We ran r2SCAN+rVV10 on Sc(SO4)Cl (No. 15) and found that its volume is 15.4 Å^3/atom. Measurements on Pt5Ga3 (Cmmm) find a volume of 14.74 Å³/atom (diffraction). We ran GGA-PBE on Pt5Ga3 (Pbam) and found that its volume is 15.3 Å^3/atom. When AgSO4 (No. 2) is calculated with r²SCAN, the volume is 13.7 Å^3/atom. We ran rVV10 on cesium tin fluoride (Cs4SnF6) (No. 44) and found that its volume is 25.8 Å^3/atom. Experimentally, CsSn2Cl5 (I4/mcm) has a volume of 30.91 Å³/atom (diffraction). When cesium tin chloride (CsSn2Cl5) (No. 140) is calculated with HSEsol, the volume is 30.2 Å^3/atom. When MgHfCo4 intermetallic (No. 216) (non-spin-polarized) is calculated with GGA-PBE, the volume is 13.0 Å^3/atom. We ran r2SCAN+rVV10 on manganese iron selenide (MnFeSe2) (No. 33) and found that its volume is 23.4 Å^3/atom. We ran GGA-PBE on titanium manganese germanide (TiMn6Ge6) (No. 71) and found that its volume is 14.0 Å^3/atom. We ran r2SCAN+rVV10 on barium palladium phosphide (BaPd4P4) (No. 139) (non-spin-polarized) and found that its volume is 19.2 Å^3/atom. When W3BP2 (No. 189) is calculated with GGA-PBE, the volume is 13.6 Å^3/atom. We ran rev-vdW-DF2 on GeH2Cl2 (No. 36) and found that its volume is 21.7 Å^3/atom. We ran r2SCAN+rVV10 on cesium palladium fluoride (CsPdF5) (No. 1) (non-spin-polarized) and found that its volume is 16.7 Å^3/atom. When chromium titanium vanadium oxide (CrTi2VO8) (No. 5) is calculated with r²SCAN, the volume is 11.1 Å^3/atom. When ScZrRuAl intermetallic (No. 216) is calculated with GGA-PBE, the volume is 18.2 Å^3/atom. When Mg2PtIn2 intermetallic (No. 224) is calculated with GGA-PBE, the volume is 24.8 Å^3/atom. Experimentally, BiVO4 (Pbcn) has a volume of 13.46 Å³/atom (diffraction). When bismuth vanadium oxide (BiVO4) (No. 36) is calculated with GGA-PBE, the volume is 13.3 Å^3/atom. When lanthanum uranium telluride (LaUTe4) (No. 99) is calculated with r²SCAN, the volume is 31.5 Å^3/atom. We ran r²SCAN on scandium iron silicide (Sc3Fe2Si3) (No. 63) and found that its volume is 16.0 Å^3/atom. We ran optB86b-vdW on P2OSI6 (No. 1) and found that its volume is 37.8 Å^3/atom. We ran GGA-PBEsol on Mg(BF4)I (No. 138) and found that its volume is 17.3 Å^3/atom. Experiment gives TiPO4 (Cmcm) a volume of 11.09 Å³/atom (diffraction). When TiPO4 (No. 141) is calculated with r²SCAN, the volume is 10.2 Å^3/atom. We ran HSEsol on sodium silver tin selenide (NaAgSnSe2) (No. 129) and found that its volume is 23.4 Å^3/atom. We ran r²SCAN on cesium hafnium telluride (CsHfTe3) (No. 194) and found that its volume is 37.9 Å^3/atom. We ran r²SCAN on yttrium copper mercury telluride (Y2Cu2HgTe5) (No. 160) and found that its volume is 29.6 Å^3/atom.